Within GFN1-xTB (tight binding), Ga2PAs [P-4m2] (on the lattice of Al2PAs) is found to have a bulk modulus of 92 GPa. NaH2Sb3O9 [P-1] was studied in DFT-r2SCAN, where its electron effective mass equals 0.43 m₀. Within DFT-PBEsol, Li$_{2}$O (lithium oxide) [#225] ((111) plane strained biaxially by +1.6%, remaining dimensions unchanged) is found to have a frequency of the lowest Γ-point optical mode (negative values denote imaginary frequencies) of 416.5 cm^-1 and a ⟨ε$_{∞}$⟩ of 2.965. As measured, unstrained Li2O (Fm-3m) has an electronic permittivity of 2.68 (infrared reflectivity). PbGe$_{4}$STe$_{4}$ [#160] was studied in rVV10, where its cell volume per atom equals 29.1 Å^3/atom.